Simulation summary

Formula	Space group	Case	Theory	Remark	Result	measured
Ti2V2O9	C2/m	-	DFT-r2SCAN	-	mean atomic volume 12 Å3/atom	-
PtZnAl4As4	I-4	-	DFT-r2SCAN	-	heat of formation -0.5 eV per atom	-
Hf3ZrC4	R-3m	-	DFT-r2SCAN	-	heat of formation -1.1 eV per atom	-
SnGeSeS	Pmc21	-	DFT-HSE06	-	calculated smallest valence-to-conduction band separation at the same k-point 1.12 eV; calculated band gap with SOC 0.75 eV	-
Zn<sub>2</sub>Sn<sub>2</sub>AsP<sub>3</sub>	C2, #5	-	DFT-HSE06	-	calculated E<sub>g</sub> 1.4 eV	-
CuAu-ordered InAlAs2	P-4m2	-	DFT-r2SCAN	-	D<sub>calc</sub> 4.75 g cm⁻³; E<sub>hull</sub> (compound itself excluded from the hull) 14 meV per atom	-
CaYPd6B	F-43m	(110) surface	DFT-r2SCAN	-	electron work function 3.9 eV	-
SbB<sub>3</sub>N<sub>3</sub>F<sub>3</sub>	P1, #1	-	r2SCAN+rVV10	-	D<sub>calc</sub> 3.37 g cm⁻³; E<sub>hull</sub> (compound itself excluded from the hull) 23 meV per atom; atomisation energy per atom 5.67 eV per atom	-
B4 Tb1 Y1	P6/mmm	interstitial hydrogen atom	r2SCAN+rVV10	in a cell of 18 atoms	binding energy E<sub>b</sub> of one inserted H atom -0.01 eV; relaxation volume of one H interstitial 1.7 Å^3	-
PbCdTeO<sub>6</sub>	P312, #149	neutral oxygen-site vacancy, at the O-rich extreme	r2SCANh	-	ΔE<sub>f</sub> 2.4 eV	-
Sc4ZrC4	I4/m	-	DFT-r2SCAN	the magnetic order is undecided	max. atomic moment 0.10 μ_B; saturation magnetisation μ_0M_s 0.07 T; absolute value of the spin polarization at E<sub>F</sub> 14 %	-
KNaB<sub>2</sub>Te<sub>2</sub>O<sub>10</sub>	C2, #5	-	DFT-r2SCAN	-	magnetic moment 0.0 Bohr magnetons per atom	-
Ba2HgTeO6	C2/m	-	DD-RSH-CAM with spin-orbit coupling	-	calculated bandgap difference (lowest direct − fundamental, DD-RSH-CAM) 0.66 eV	-
CaTbScO<sub>4</sub>	P2<sub>1</sub>2<sub>1</sub>2<sub>1</sub>, #19	-	DFT-r2SCAN	-	mean atomic volume 13 Å3/atom	-
ErScS3	Pnma	(121) surface, another cut	DFT-r2SCAN	-	surface energy per unit area 0.8 J m⁻²	-
FeNi<sub>12</sub>Ga<sub>2</sub>Sb	I4/mmm, #139	-	DFT-r2SCAN	-	bulk elastic modulus 196 GPa	-
Hf2TaO2N	Amm2	-	DFT-r2SCAN	-	magnetic moment 0.0 Bohr magnetons per atom	-
LiPa<sub>3</sub>O<sub>8</sub>	Pm-3m, #221	-	DFT-r2SCAN	-	STH binding energy 0.16 eV; separation between the STH level and the top of the valence band 0.65 eV	-
ScHf2N	R-3m	-	DFT-r2SCAN	-	mean atomic volume 17 Å3/atom	-
hexagonal Gd<sub>2</sub>O<sub>3</sub>	-	-	DFT-HSE06	-	calculated smallest valence-to-conduction band separation at the same k-point 5.85 eV	Gd2O3 (C2/m): optical gap 5.1 eV (roughly, at an unstated temperature, by electron energy-loss spectroscopy, on a thinned polycrystal)
CaCo<sub>2</sub>O<sub>4</sub>	Pnma, #62	-	r2SCAN+U	-	magnetic moment 0.0 Bohr magnetons per atom	-
TaC(10-11) surface	P6<sub>3</sub>/mmc, #194	-	DFT-r2SCAN	-	surface energy per unit area 2.5 J m⁻²	TaC (phase not stated): mean surface energy 1.29 J/m² (1373 K)
K<sub>3</sub>TlTiO<sub>2</sub>F<sub>4</sub>	I4mm, #107	-	r2SCAN+rVV10	-	magnetic moment 0.0 Bohr magnetons per atom	-
MgAl<sub>2</sub>O<sub>4</sub>	I4<sub>1</sub>/amd, #141	-	DFT-r2SCAN	-	mean atomic volume 9 Å3/atom	MgAl2O4 (Fd-3m): volume 9.87 Å³/atom (diffraction)
Al<sub>2</sub>O<sub>2</sub>(CN<sub>2</sub>)	Cmc2<sub>1</sub>, #36	-	r2SCAN+rVV10	-	heat of formation -1.8 eV per atom	-
La7Cu16SnO32	P1	-	DFT-HSE06	-	calculated E<sub>g</sub> 1.6 eV	-
K<sub>3</sub>TaNb<sub>2</sub>O<sub>9</sub>	P-3, #147	-	DFT-HSE06	-	calculated smallest valence-to-conduction band separation at the same k-point 5.66 eV; calculated band gap with SOC 5.54 eV; D<sub>calc</sub> 4.55 g cm⁻³; E<sub>hull</sub> (compound itself excluded from the hull) 4 meV per atom	-
Ni<sub>4</sub>PtB<sub>3</sub>(102) surface	I4/mcm, #140	NM calculation	DFT-r2SCAN	perhaps lowered by a distortion	surface energy per unit area 1.7 J m⁻²	-
Mg2PtO4	I-42d	ion: Mn2+	r2SCAN+U, scaled to measurement	-	Mn²⁺ emission energy (r2SCAN+U) 2.25 eV	-
TlLa<sub>3</sub>Hf<sub>5</sub>Se<sub>3</sub>S<sub>10</sub>	C2/m, #12	-	DFT-r2SCAN	-	magnetic moment 0.0 Bohr magnetons per atom	-
VNiPt	Ama2, #40	-	DFT-r2SCAN	-	shear modulus of elasticity 79 GPa; elastic modulus 214 GPa	-
Cs<sub>3</sub>Pt<sub>6</sub>Ge<sub>4</sub>Si<sub>2</sub>	Fmmm, #69	-	DFT-r2SCAN	-	shear modulus of elasticity 18 GPa; elastic modulus 46 GPa	-